Simulation summary

| Compound | Symmetry | System | Theory | Remark | Result | expt. |
|---|---|---|---|---|---|---|
| YSc<sub>4</sub>InN<sub>6</sub> | Amm2 | (001) in-plane biaxial strain of +2.4%, no out-of-plane cell relaxation | r²SCAN | - | mean biaxial stress (tension positive) 7.636 GPa | - |
| InGaAlP<sub>3</sub> | P3m1 | (0001) in-plane biaxial strain of +2%, no out-of-plane cell relaxation | PBEsol | - | softest optical mode frequency at q = 0 (negative if unstable) 58.45 cm⁻¹ | - |
| β-CuCl | - | -1.6% uniaxial deformation along [1-100] | GFN1-xTB (tight binding) | - | directional harmonic mean hole mass ⟨1/m<sub>h</sub>*⟩⁻¹ 2.636 mₑ; E<sub>strained</sub> − E<sub>unstrained</sub> 0.598 meV per atom; uniaxial tensile stress (negative in compression) -0.567 GPa | unstrained CuCl (F-43m): hole mass = 2 m_e (experimental value from a literature table) |
| Mn3O4 | I41/amd | +2% biaxial strain in the (100) plane, other dimensions held | PBEsol | not the ground state | density of states N(E) averaged over approximately E<sub>F</sub> ± 0.4 eV 0.218 states/eV per atom; spin polarisation near the Fermi level 59.09 %; maximum spin magnetic moment on a single atom 3.836 μB; mean biaxial stress (tension positive) 5.484 GPa | Mn3O4 (I41/amd): ordered moment = 4.2 μB (give or take 0.1, for Mn²⁺ on the tetrahedral site, the largest, at 10 K, by neutron diffraction, on a powder of the natural mineral) |
| ordered ZnS<sub>0.6</sub>Se<sub>0.4</sub> | R3m | - | PBEsol | - | static dielectric constant 9.5 | - |
| La2LuAlO6 | C2/m | -1.6% uniaxial strain along [001] | r²SCAN | - | distance from O to its farthest first-shell neighbor 2.354 Å; mean transverse strain ε<sub>trans</sub> 0.548 % | - |
| ordered SnS<sub>0.8</sub>Se<sub>1.2</sub> | P-3m1 | - | WC | - | computed smallest direct gap 0.688 eV | - |
| Sr<sub>2</sub>Bi<sub>2</sub>O<sub>4</sub>BrCl | Amm2 | -2.25% biaxial strain parallel to (001) | PBE | - | a-axis length 5.577 Å; unit-cell edge length b 5.697 Å; unit-cell edge length c 13.21 Å; density ρ 6.111 g/cm^3; mean distance to the closest neighbouring atom 2.489 Å; minimum first-shell distance around Sr 2.478 Å | - |
| Pb<sub>3</sub>Cd<sub>3</sub>STe<sub>5</sub> | Pmmm | - | WC | doubtful: it includes the strain energy of another functional's geometry | formation energy from the elements -0.29 eV per atom | - |
| SnSi<sub>6</sub>C<sub>3</sub> | Cm | at 6 GPa | PBEsol | - | a-axis length 12.49 Å; unit-cell edge length b 2.809 Å; unit-cell edge length c 8.942 Å; density ρ 4.096 g/cm^3; mean distance to the closest neighbouring atom 1.907 Å; minimum first-shell distance around C 1.636 Å | - |
| ZnS | P3m1 | - | LDA | - | directional harmonic mean hole mass ⟨1/m<sub>h</sub>*⟩⁻¹ 0.367 mₑ | ZnS (phase not stated): hole mass = 0.57 m_e (average weighted mass) |
| ordered Mg<sub>0.75</sub>Zn<sub>0.25</sub>O | Cm | - | PBEsol | - | V/N 11.1 Å3/atom | - |